Simulation summary

[GGA-PBE] Pr2VB2 (P42/mnm): energy of formation = 0.09 eV/atom
[r²SCAN] SnInLiO4 (Pmc21, no. 26) (remark: doubtful): hole mass (harmonic mean over directions) = 2.976 m_e
[SevenNet-l3i5 (machine-learned potential)] Ti5NiGe3Si3 (Imm2) (remark: doubtful: it relaxed to a cell whose proportions differ from the given one's by over 8%): volume = 14.7 Å³/atom
[PET-OMat-S (machine-learned potential)] FeB (Pnma), +1% biaxial strain in the (010) plane: volume = 8.1 Å³/atom; vs expt.: unstrained FeB (Pnma): volume 8.23 Å³/atom (300 K, diffraction)
[PBE+SOC] KF (Fm-3m): volume = 19.8 Å³/atom; vs expt.: volume 19.11 Å³/atom (diffraction)
[GGA-PBE] InGaO3 (R-3), -0.8% uniaxial strain along [1-100]: energy relative to the unstrained cell = 0.585 meV/atom
[PET-MAD-S 1.6 (machine-learned potential)] SnMgO2 (P4/nmm, no. 129): volume = 14.9 Å³/atom
[GFN1-xTB (tight binding)] WS3 (Imma, no. 74): density of states within about 0.2 eV of the Fermi level = 0.466 states/eV per atom
[PET-OMAD-S (machine-learned potential)] CaBa2TeO6 (I4/m, no. 87) (remark: doubtful: the cell is unstable against strain in DFT): shear modulus (Hill average) = 45.47 GPa, Young's modulus (Hill average) = 119.8 GPa, elastic constant C11 = 188.2 GPa, elastic constant C12 = 75.70 GPa, elastic constant C13 = 62.63 GPa, elastic constant C33 = 206.0 GPa
[GGA-PBEsol] GeSe, freestanding sheet, both in-plane lattice constants changed by +0.5%: electron affinity = 3.46 eV
[GGA-PBE] YLi2B2C (I4/mmm), on the lattice of YNi2B2C: computed band gap = 0.00 eV
[MACE-MPA-0 (machine-learned potential)] HfMg4SiO8 (C2/m, no. 12), at 12 GPa: volume = 10.3 Å³/atom
[GGA-PBEsol] PbNb3 (Pm-3m, no. 221): density = 10.86 g/cm³, mean distance to the nearest neighbour = 2.973 Å, lattice constant a = 4.204 Å, mean distance from the Pb site to its 12 nearest neighbours = 2.973 Å
[DFT-LDA] SnSe, sheet: computed smallest direct gap = 0.719 eV
[PBEsol0] SnCSi2O8 (C2), -2.25% biaxial strain in the (001) plane: computed band gap = 5.41 eV
[r²SCAN] Hf2SrBaO6 (P4/mmm, no. 123), under uniaxial strain of +1% in the [001] direction, other dimensions fixed: mean distance to the nearest neighbour = 2.238 Å, shortest distance from Hf to its first shell of neighbours = 2.058 Å, longest distance from Hf to its first shell of neighbours = 2.117 Å
[GGA-PBE] SnTiBa2O6 (P4/mmm, no. 123), biaxial ε∥ = -3%, (001) plane: strain normal to the (001) plane = 2.356 %
[HSE06@PBE] Ba2ZrSnO6 (P4/mmm): computed smallest direct gap = 4.358 eV; vs expt.: BaZr0.5Sn0.5O3 (alloy, Pm-3m): band gap 4.2 eV (UV-vis diffuse reflectance at room temperature)
[GGA-PBE] PtCo3GeSi3 (R3, no. 146), biaxial ε∥ = -0.75%, (11-20) plane: lattice constant c = 8.033 Å, density = 9.065 g/cm³, mean distance to the nearest neighbour = 2.375 Å, shortest distance from Si to its first shell of neighbours = 2.354 Å, longest distance from Si to its first shell of neighbours = 3.015 Å, strain normal to the (11-20) plane = 0.770 %
[LAK] TaBiSn2O6 (Pmm2, no. 25): computed smallest direct gap = 2.205 eV
[GGA-PBE] In2GaAs3 (P63mc), -1% biaxial strain in the (0001) plane: energy relative to the unstrained cell = 2.082 meV/atom, mean in-plane stress, positive in tension = -1.178 GPa
[LDA (VWN)] Ti2WZrC4 (R-3m, no. 166), biaxial ε∥ = +3%, (0001) plane: computed band gap = 0.00 eV
[r²SCAN] Zr3Si3N8 (R3): mean electron mass = 0.99 m_e
[revPBE+U+D4] ZnMg2O3 (P-3m1, no. 164) (remark: doubtful): hole mass (harmonic mean over directions) = 1.723 m_e